First-principles data

Ba5BiAsO2 (space group Cm, No. 8) / PBE0 / calculated bandgap energy 2.32 eV
ZnGaAlSe2TeS (space group P1, No. 1) / HSE06 / calculated bandgap energy 2.43 eV
BaSr5ZrO8 (space group Immm) / r2SCAN0 / calculated bandgap energy 5.79 eV
CuNbO3 (space group P21/c, No. 14), +2% biaxial strain in (001), no Poisson relaxation / mBJ / calculated bandgap energy 0.59 eV; vs lab value: unstrained CuNbO3 (monoclinic, C2/m): band gap = 2.0 eV
HfRh4In2Si (space group P4/mmm, No. 123), +2% biaxial strain in (001), no Poisson relaxation / HSE06 / calculated bandgap energy 0.00 eV
Au7AgPdSn3 (space group Imm2, No. 44) / PBEsol / calculated bandgap energy 0.00 eV
TaCoSi (space group Pnma) / GAM / calculated bandgap energy 0.00 eV
K5PtAuO2 (space group P4/mmm, No. 123) / HSE06 / calculated bandgap energy 0.75 eV
Sc2MoO6 (space group I-42m, No. 121) / r2SCAN / calculated bandgap energy 3.47 eV
Li3ScBi2 (space group P-3m1, No. 164), lattice fixed to that of Li3YBi2 / PBEsol / calculated bandgap energy 0.00 eV
ZrSnSe2Te2 (space group P-3m1, No. 164), lattice fixed to that of ZrPtSe2Te2 / HSE06+D3(BJ) / calculated bandgap energy 0.00 eV
KAlTe2 (space group Immm, No. 71) / PBEsol+D3 / calculated bandgap energy 1.23 eV
C6ClI2N3O6 (space group C2, No. 5) / HSE06+D3(BJ) / calculated bandgap energy 3.06 eV
Li6UO6 (hexalithium uranate) (space group R-3m, No. 166), uniaxial strain ε = +3% along [1-100] / DD-RSH-CAM / calculated bandgap energy 6.54 eV
ordered Si0.5Sn0.5 (space group I-4, No. 82), under biaxial strain of -1.6% in the (001) plane / HSE06 / calculated bandgap energy 0.86 eV
α-oxygen (O), uniaxial strain ε = -1% along [010] / rVV10 / calculated bandgap energy 1.14 eV
Al2SnN (space group P63/mmc) / PBEsol / calculated bandgap energy 0.00 eV
YSn3 (space group Pm-3m, No. 221), lattice fixed to that of USn3 / HSE12s / calculated bandgap energy 0.00 eV
Na2SiS3 (space group Cmc21) / DD-r2SCANH / calculated bandgap energy 5.29 eV
SrCaTi4O10 (space group P1) / HSE06 / calculated bandgap energy 4.65 eV
YCo2NiGa4 (space group R-3m), -1.5% uniaxial strain along [0001] / HSE06 / calculated bandgap energy 0.00 eV
RbCrTe2O8 (space group P-3, No. 147) / TASK / calculated bandgap energy 2.26 eV
Al5N3As2 (space group C2, No. 5) / r2SCAN+D3(BJ)-ATM+SOC / calculated bandgap energy 1.40 eV
C10H6S2 (space group P-1), at 4 GPa / M05-2X / calculated bandgap energy 5.22 eV
SiF4 (silicon tetrafluoride) (space group Fdd2, No. 43) / PBEsol+D3(BJ) / calculated bandgap energy 7.70 eV
CB4Cl6O (space group R3m), +4.5% shear strain between [11-20] and [0001] / CAM-B3LYP / calculated bandgap energy 8.52 eV
ZnTe (zinc telluride) (space group P6422, No. 181), -3.6% biaxial strain in (11-20), no Poisson relaxation / HLE17 / calculated bandgap energy 1.07 eV; vs lab value: unstrained ZnTe (F-43m): band gap = 2.3 eV (300 K)
C6H8O5 (space group P2/c, No. 13), at a pressure of 4 GPa / r2SCAN+D3(BJ) / calculated bandgap energy 2.61 eV
NbWPtCu (space group Pmm2, No. 25) / SCAN+rVV10 / calculated bandgap energy 0.00 eV
Cs2AgBiCl6 double perovskite (space group Fm-3m) / GW (G0W0 from HSE06) / calculated bandgap energy 3.44 eV; vs lab value: optical gap = 2.77 eV (at an unstated temperature)
NbCoNiAl (space group F-43m, No. 216) / r2SCAN / calculated bandgap energy 0.00 eV
K2NaLaF6 (space group I4/m, No. 87), under biaxial strain of +1.5% in the (001) plane / MS2 / calculated bandgap energy 6.57 eV